Computed values

Task: estimate the HSEsol result for InBiF4 [Cmmm].
Answer: computed Eg 2.03 eV

As measured, unstrained AlN (wurtzite, P63mc) has a band gap of 6.23 eV.
Q: What does HSE06@PBE give for w-AlN ([0001] axis strained uniaxially by -1.2%)?
A: The computed Eg is 5.53 eV.

Q: What does GW (G₀W₀@PBE) give for Al2PAs [R3m] ((11-20)-plane biaxial strain: -3.6%, cell clamped out of plane)?
A: The computed Eg is 1.67 eV.

In experiments on CdIn2Se4 (α, P-42m), the band gap is 1.55 eV (indirect, photoconductivity).
Q: What does HSEsol give for CdIn2Se4 [Aem2]?
A: The computed Eg is 1.47 eV.

Experimentally, CsPbBr1.5Cl1.5 (alloy, Pnma) has a band gap of 2.6 eV (diffuse reflectance).
Q: What does DFT-PBEsol give for Cs2Pb2Cl3Br3 [P4mm]?
A: The computed Eg is 1.89 eV.

Experiment gives Sb2S3 (orthorhombic stibnite, Pnma) a band gap of 1.7 eV (single crystal, optical absorption).
Q: What does DFT-HSE06 give for Sb2S3 [R-3m]?
A: The computed Eg is 0.56 eV.

Q: What does DFT-PBE give for PdReSe4 [P3m1] (at 0.5 GPa)?
A: The computed Eg is 0.00 eV.

Task: estimate the GW (G₀W₀@PBE) result for AlCl3 [C2/m] (at 4 GPa).
Answer: computed Eg 7.38 eV

In the lab, HfTiO4 (orthorhombic, Pbcn) shows an optical gap of 3.42 eV (film, annealed, indirect allowed transition, XPS Hf:Ti 0.38:0.62, optical absorption).
Task: estimate the r2SCAN+rVV10 result for HfTiO4 [P21/m].
Answer: computed Eg 3.30 eV

Task: estimate the LDA+U result for SnSi3O8 [C2/m].
Answer: computed Eg 3.04 eV

Q: What does PBE0@PBE give for MgCd4S3Se2 [Cm] (same cell size and shape as MgPb4S3Se2)?
A: The computed Eg is 2.31 eV.

In the lab, CuCrS2 (R3m) shows a band gap of 0.83 eV (nanostructure, UV-vis-NIR absorption).
Q: What does DFT (LDA) give for CuCrS2 [R3m] (remark: doubtful: the gap is so narrow that the bands may be crossed or inverted)?
A: The computed Eg is 0.02 eV.

Task: estimate the rSCAN result for Hf2ZrTiO8 [Cm] (under 4 GPa).
Answer: computed Eg 3.41 eV

Task: estimate the DFT-PBE result for In3GaO6 [R3].
Answer: computed Eg 1.22 eV

Task: estimate the DFT-PBE result for SnGe3O4 [Pm].
Answer: computed Eg 0.93 eV

Task: estimate the DFT-PBEsol result for Pb2ZrSnO6 [P4/mmm] (same cell size and shape as Ba2ZrSnO6).
Answer: computed Eg 2.12 eV

Q: What does r2SCANh give for InAl2B2N5 [R3m]?
A: The computed Eg is 2.01 eV.

Task: estimate the HSE06@PBE result for LaPb2TaO6 [R-3] (under +3.6% shear between [11-20] and [0001]).
Answer: computed Eg 3.89 eV

Task: estimate the DFT-PBE result for Cd4Zn2Se3Te3 [Cm] ([010] axis strained uniaxially by -3.6%).
Answer: computed Eg 0.30 eV

Task: estimate the r2SCAN+rVV10 result for LaLuAl2O6 [I-42m] (uniaxial [110] strain of +2%, laterally clamped).
Answer: computed Eg 4.35 eV

Task: estimate the HSE06@PBE result for ZrHfO4 [P-4m2] (at 3 GPa).
Answer: computed Eg 6.29 eV

Task: estimate the vdW-DF-C09 result for La2ScLuO6 [Pm].
Answer: computed Eg 3.62 eV

Q: What does GW (G₀W₀@LDA) give for cubic CsPbBr3 [Pm-3m]?
A: The computed Eg is 2.70 eV.

Q: What does B3LYP give for In2TeSe [R3m]?
A: The computed Eg is 0.87 eV.

Q: What does rev-vdW-DF2 give for AlBN2 [R3m]?
A: The computed Eg is 3.22 eV.

Task: estimate the WC result for HfSnS4 [Cmmm] (+1.5% (001) biaxial strain).
Answer: computed Eg 0.00 eV

Q: What does DFT-PBEsol give for WSbBi [Pmn2_1]?
A: The computed Eg is 0.00 eV.

In the lab, unstrained TiO2 (brookite, Pbca) shows a band gap of 3.0 eV.
Q: What does GFN1-xTB (tight binding) give for brookite TiO2 [Pbca] ([010] axis strained uniaxially by -3%)?
A: The computed Eg is 2.09 eV.

Q: What does PBEsol+D3(BJ) give for spinel ZnGa2O4 [Fd-3m] ([111] axis strained uniaxially by +1%)?
A: The computed Eg is 2.51 eV.

Measurements on Sb4S3Se3 (alloy, Pnma) find a band gap of 1.33 eV (nanostructure, optical absorption).
Q: What does PBE+D3(BJ) give for Sb4S3Se3 [P2/m] (on the lattice of In4S3Se3)?
A: The computed Eg is 0.00 eV.

Q: What does HSE06@PBE give for a sheet of Hf3S5Te?
A: The computed Eg is 1.76 eV.

Task: estimate the HSE06@PBE result for Li4H3O3Cl [P2_1/m].
Answer: computed Eg 6.41 eV